Simulation summary

Ag2Al2S3O (space group Pc) was studied in MACE-MPA-0 (machine-learned potential), where its compression modulus equals 41 GPa.
Pd₅InSe (space group P4/mmm) was studied in HSE, where its DOS within ~0.2 eV of E_F equals 0.332 states/eV per atom.
Within PET-OMat-S (machine-learned potential), NbNiGe (space group P6₃mc) (remark: without LO-TO splitting) is found to have a highest optical phonon frequency at Γ of 261 cm^-1.
indium monoselenide (InSe) (space group Pnnm) was studied in r²SCAN, where its cell volume per atom equals 27.7 Å3/atom.
LiSbSe₂ (space group R3̄m) was studied in HSE, where its calculated E_gap equals 1.03 eV.
Within vdW-DF-cx, Ga₄BSb₅ (space group Imm2) (remark: doubtful: it includes the strain energy of another functional's geometry) is found to have a heat of formation of 0.05 eV/atom.
BiAsTa₂O₈ (space group P1̄) was studied in GGA-PBEsol, where its mean electronic dielectric constant ε_∞ equals 5.675 and its static refractive index n(0) averaged over directions equals 2.382.
L12 Ag₃In (under uniaxial strain of +1% in the [111] direction, other dimensions fixed) was studied in HSE, where its min. optical phonon freq. at Γ (imag. as negative) equals 88.16 cm^-1.
Within BEEF-vdW, AuNi₂In (space group I4̄m2) is found to have a cell volume per atom of 15.3 Å3/atom.
Within MACE-MPA-0 (machine-learned potential), Ir₃RhP₄S₄ (space group R3) is found to have a cell volume per atom of 15.6 Å3/atom.
silver tetrathiophosphate (Ag₃PS₄) (space group Pmn2₁) ((100) biaxial strain, ε = -0.5%) was studied in r2SCAN+D4, where its calculated minimum direct band gap equals 1.666 eV. As measured, unstrained Ag3PS4 (Pmn21) has a band gap of 2.43 eV (powder, diffuse reflectance).
Cs4AuCuAs2 (space group C2/m) (-0.75% uniaxial strain along [100]) was studied in HSE, where its calculated E_gap equals 1.61 eV.
CaMnF₆ (space group R3̄) (ε_[0001] = -1.5%, uniaxial) was studied in SevenNet-l3i5 (machine-learned potential), where its min. optical phonon freq. at Γ (imag. as negative) equals 44.05 cm^-1.
Within GGA-PBEsol, CdN₆ (space group C2) (under 5 GPa pressure) is found to have a cell volume per atom of 11.7 Å3/atom.
Ca₆S₅Se (space group C2/m) (ε_[100] = -2%, uniaxial) was studied in DFT-LDA, where its cell volume per atom equals 22.1 Å3/atom.
Within r2SCAN+rVV10, GST124 (GeSb₂Te₄) (space group R3m) (+1.5% shear deformation between [11̄00] and [0001]) is found to have an average nearest-neighbor distance ⟨d_NN⟩ of 2.961 Å, a d_min(Ge–first shell) of 2.813 Å and a longest Ge bond length in the first coordination shell of 2.813 Å.
Ru3Al5 (space group I4mm) was studied in GGA-PBEsol, where its cell volume per atom equals 13.9 Å3/atom.
Within rMS-RPBEl, Sr₂Zn (space group I4/mmm) is found to have a cell volume per atom of 39.2 Å3/atom.
TaNbMn (space group Ima2) was studied in r²SCAN, where its ρ equals 11.46 g/cc, its average nearest-neighbor distance ⟨d_NN⟩ equals 2.558 Å, its unit cell dimension a equals 5.149 Å, its b lattice parameter equals 6.063 Å, its c-axis lattice parameter equals 6.102 Å and its Nb–neighbour distance averaged over the 15 closest atoms equals 3.006 Å.
Within MACE-MPA-0 (machine-learned potential), TaVSi (space group Imma) is found to have a min. optical phonon freq. at Γ (imag. as negative) of 109.5 cm^-1.
Within rVV10, TaPt₂S₃Te₃ (space group Cm) is found to have a calculated E_gap of 0.00 eV.
Within GGA-PBEsol, Sc3Sb2 (space group R-3m) is found to have a DOS within ~0.2 eV of E_F of 0.975 states/eV per atom.
Within MACE-MPA-0 (machine-learned potential), Cu₂CdPbTe₄ (space group I4̄2m) is found to have an elastic tensor component C44 of 10.74 GPa, a Hill-averaged Poisson ratio of 0.378, a longitudinal sound speed in the polycrystalline material of 2.813 km s⁻¹, a transverse sound velocity v_t of the polycrystalline aggregate of 1.248 km s⁻¹ and a Debye temperature from elastic constants of 131.9 K.
Within r²SCAN, SrZn₂Ag₃ (space group P6/mmm) (in the SrMg₂Ag₃ lattice) is found to have a basal-plane resistivity due to electron-phonon scattering at 300 K of 21.61 μΩ cm, a phonon contribution to the c-axis resistivity at 300 K of 9.162 μΩ cm, an e-ph coupling constant of 0.481 and an electronic mean free path at T = 300 K of 9.569 nm.
Within PET-OMAD-S (machine-learned potential), Zr3Ti2Zn (space group P4/mmm) is found to have an elastic tensor component C44 of 51.60 GPa, a Hill-averaged Poisson ratio of 0.366, a longitudinal sound speed in the polycrystalline material of 4.520 km s⁻¹, a transverse sound velocity v_t of the polycrystalline aggregate of 2.075 km s⁻¹ and a Debye temperature from elastic constants of 260.5 K.
HfCo2B2 (space group I4/mmm) was studied in GGA-PBEsol, where its cell volume per atom equals 9.9 Å3/atom.
Within GGA-PBEsol, Sc₂GaN₃ (space group P2/m) (remark: without LO-TO splitting) is found to have a highest optical phonon frequency at Γ of 684 cm^-1.
Within r²SCAN, Rb₂AuAgSe₂ (space group C2/m) is found to have a calculated minimum direct band gap of 2.018 eV.
K₂NaP (space group F4̄3m) was studied in GGA-PBEsol (remark: doubtful), where its total (electronic + ionic) dielectric constant equals 18.1.
Within r²SCAN, Ta₂VC (space group P6₃/mmc) (in the Ta₂AlC lattice) is found to have a net magnetization of 0.51 μB per atom.
Ga₃Al₂As₄Sb (space group Imm2) was studied in WC, where its cell volume per atom equals 24.4 Å3/atom.
BeHg₂Zn₂Te₅ (space group R3m) was studied in HISS, where its calculated E_gap equals 1.28 eV.